Computed values

GGA-PBEsol predicts that Na2TaNbO6 (R3) (-3% biaxial strain in the (0001) plane) has a calculated band gap of 2.93 eV.
Experiment gives GaP (sphalerite, F-43m) at ambient pressure a band gap of 2.35 eV (298 K). HSE06@PBE predicts that GaP (gallium(III) phosphide) (R-3m) (pressure: 8 GPa) has a calculated band gap of 1.33 eV.
HSE06@PBE predicts that NaLaSn2O6 (Fm-3m) (pressure: 10 GPa) has a calculated band gap of 4.21 eV.
GGA-PBEsol gives InGaAlP3 (Cm) a calculated band gap of 1.42 eV.
HSE06@PBE predicts that Y3AlO6 (R3) has a calculated band gap of 6.29 eV.
PBE+D3(BJ) predicts that PbSiP2 (P3m1) (-0.8% equibiaxial strain in (0001)) (remark: doubtful: the gap is so narrow that the bands may be crossed or inverted) has a calculated band gap of 0.07 eV.
PBE0@PBE predicts that ordered Mg0.5Zn0.5S0.5Se0.5 (P3m1) has a calculated band gap of 3.39 eV.
Experimentally, ZnSe0.5Te0.5 (alloy, F-43m) has a band gap of 2.3 eV. GGA-PBEsol gives ordered ZnSe0.5Te0.5 (P3m1) a calculated band gap of 0.73 eV.
r2SCAN+rVV10 gives Fe9PtNi2 (P4/mmm) a calculated band gap of 0.00 eV.
r2SCAN0 predicts that Al5InN6 (C2/m) has a calculated band gap of 6.01 eV.
WC predicts that NiCu2 (Fm-3m) has a calculated band gap of 0.00 eV.
GGA-PBE predicts that ordered CdSe0.5Te0.5 (R3m) (remark: doubtful: the gap is so narrow that the bands may be crossed or inverted) has a calculated band gap of 0.14 eV.
HSE06@PBE predicts that PbZrO3 (PZO) (Amm2) has a calculated band gap of 3.66 eV.
In the lab, Cu (Fm-3m) at ambient pressure shows a band gap of 0 eV (a metal, no gap). GGA-PBE gives fcc copper (pressure: 9 GPa) a calculated band gap of 0.00 eV.
GGA-PBEsol predicts that rock salt zirconium monophosphide (pressure: 2.5 GPa) has a calculated band gap of 0.00 eV.
SCAN predicts that Ti2CrN3 (P-3m1) (+2.25% shear strain between [1-100] and [0001]) has a calculated band gap of 0.00 eV.
vdW-DF-cx predicts that SnC (tin carbide) (R3m) (+1.5% equibiaxial strain in (0001)) has a calculated band gap of 0.48 eV.
HSE06@PBE predicts that Cd2ZnS3 (I-4m2) ([100] axis strained by +3%, remaining dimensions unchanged) has a calculated band gap of 2.11 eV.
Measurements on GaAs (phase not stated) find a band gap of 1.42 eV (approximate, undoped). r2SCAN meta-GGA predicts that wurtzite gallium(III) arsenide (under +2.25% shear between [11-20] and [1-100]) has a calculated band gap of 0.87 eV.
GGA-PBEsol predicts that Mg5CdO6 (Cm) (same cell size and shape as Mg5ZnO6) has a calculated band gap of 2.26 eV.
r2SCAN meta-GGA predicts that BaNaP6 (Cm) (+2.25% shear strain between [001] and [010]) has a calculated band gap of 0.00 eV.
GGA-PBEsol gives SrAl2Se4 (Cccm) (on the lattice of SrGa2Se4) a calculated band gap of 2.94 eV.
HSE06 hybrid DFT predicts that EuCO3 (R3m) has a calculated band gap of 2.72 eV.
HSE06@PBE gives a sheet of CdSn3O4 (in-plane uniaxial ε = -2%, ⊥ shortest lattice translation) a calculated band gap of 2.50 eV.